Calculated properties

| compound | symmetry | case | method | remark | result | measured |
|---|---|---|---|---|---|---|
| orthorhombic indium(II) sulfide | - | -0.75% biaxial strain in the (001) plane | PET-MAD-S 1.6 (machine-learned potential) | doubtful: it relaxed to a cell whose proportions differ from the given one's by over 8% | volume 24.5 Å^3/atom | unstrained InS (Pnnm): volume = 23.29 Å³/atom (diffraction) |
| ordered Ta0.5Nb0.5MoS4 | #6 | - | r²SCAN+D3(BJ) | - | cell length a 5.656 angstrom; b lattice parameter 3.259 angstrom; c-axis lattice parameter 12.20 angstrom; crystal density 5.399 g/cm3; mean nearest-neighbour distance 2.420 angstrom; angle β between the conventional lattice vectors a and c 99.03 ° | - |